According to MS1, D019 WCo3 (P63/mmc) (+1.6% biaxial strain in the (10-10) plane) has a DOS within ~0.2 eV of E_F of 0.519 states/eV per atom, a DOS spin polarization near E_F of 18.87 % and a max. atomic spin moment m_s of 0.833 Bohr magnetons. According to HSE06, wurtzite InSb (P63mc) (+1.2% uniaxial strain along [0001]) (remark: doubtful: the k-mesh, or the interpolation on it, may be too coarse) has a mean atomic volume of 35.2 Å³ per atom. Measurements on unstrained InSb (F-43m) find a volume of 34.12 Å³/atom (diffraction). According to r2SCAN, TaMoIrRh (Pmmm) (on the lattice of WMoIrRh) has a Debye temperature Θ_D from the average sound velocity of 406.2 K. At the PET-MAD-S 1.6+D3(BJ) (machine-learned potential) level, CuInBr4 (C2/m) (+2.4% biaxial strain in the (100) plane) shows a strain energy of 6.422 meV/atom and an average in-plane normal stress (+ tensile, − compressive) of 1.577 GPa. At the PBEsol level, Ga3AlPAs3 (P3m1) shows an incompressibility of 73 GPa. According to PBEsol, RbNa2P (R3m) has a minimum optical phonon frequency ω_min at the Γ point (imaginary modes negative) of 55.49 cm-1. At the HISS level, HfSnMgN (Cmcm) shows a theoretical band gap of 0.00 eV. According to TASK, Ru7Co (Fm-3m) (+0.8% biaxial strain in the (001) plane) has a DOS within ~0.2 eV of E_F of 1.006 states/eV per atom. According to N12, Hg4SSe2Te (R3m) (+0.75% biaxial strain in the (10-10) plane) has a strain energy of 0.521 meV/atom and an average in-plane normal stress (+ tensile, − compressive) of 0.449 GPa. According to PBEsol, TaMnIr6 (P4/mmm) (spins parallel) has a total magnetic moment per atom of 0.34 μ_B/atom. According to optB88-vdW, C12H16Cl2AuN4O2 (P-1) (at 2 GPa) (remark: doubtful: the average over energy may be far from the value at the Fermi level itself, and can even change the other way) has a DOS within ~0.4 eV of E_F of 0.073 states/eV per atom. At the r2SCAN level, AgZn5 (Cmmm) (+1.2% biaxial strain in the (001) plane) (remark: doubtful) shows a strain energy of 1.420 meV/atom. According to r2SCAN+SOC, CoNi3Al4 (P4/mmm) has a DOS within ~0.2 eV of E_F of 0.356 states/eV per atom, a max. atomic spin moment m_s of 1.034 Bohr magnetons and a largest single-atom μ_orb (magnitude) of 0.036 Bohr magnetons. According to PET-OMat-S (machine-learned potential), HfVSi (P-62m) has an incompressibility of 161 GPa. At the r2SCAN level, NbRu5RhAl5 (I-4m2) shows a DOS within ~0.4 eV of E_F of 0.478 states/eV per atom, a G_H of 122.1 GPa, a Young's modulus (Voigt–Reuss–Hill average) of 310.6 GPa, an elastic stiffness constant C11 of 391.0 GPa, an elastic stiffness constant C12 of 140.9 GPa and an elastic stiffness constant C13 of 146.0 GPa. At the GLLB-SC level, BaCuSF (P4/nmm) shows an orientationally averaged effective hole mass (harmonic average) of 1.001 m₀. At the optB88-vdW level, TlNiGaF6 (P312) shows a mean atomic volume of 15.8 Å³ per atom. According to PBEsol, Rb2MgGeS4 (I-42m) has a ΔH_f of -1.05 eV per atom. According to rev-vdW-DF2, Nb4Te7Se (Cm) has a ΔH_f of -0.49 eV per atom. According to PBEsol, FeCoMn2 (Pmmm) (on the lattice of FeCoPt2) has a DOS within ~0.2 eV of E_F of 2.033 states/eV per atom and a mean Fermi speed of 1.819 10⁵ m/s. According to EAM (force field), AlPd2Cu (P4/mmm) (remark: doubtful: it relaxed to a cell whose proportions differ from the given one's by over 8%) has a G_H of 43.02 GPa, a Young's modulus (Voigt–Reuss–Hill average) of 117.0 GPa, an elastic stiffness constant C11 of 176.7 GPa, an elastic stiffness constant C12 of 127.0 GPa, an elastic stiffness constant C13 of 119.4 GPa and an elastic stiffness constant C33 of 163.7 GPa. According to PBEsol, Co3Al2Si (P4/mmm) (no spin) has a cell length a of 2.751 Å, a unit-cell edge length c of 8.699 Å, a density ρ of 6.531 g/cc and a mean nearest-neighbor separation of 2.390 Å. According to rev-vdW-DF2, SnBr2 (P-3m1) has a theoretical band gap of 1.80 eV. In the lab, SnBr2 (Pnma) shows a band gap of 3.4 eV (powder, 300 K, diffuse reflectance). At the r2SCAN+rVV10 level, IrGeTe4 (P2/m) shows a mean atomic volume of 25.5 Å³ per atom.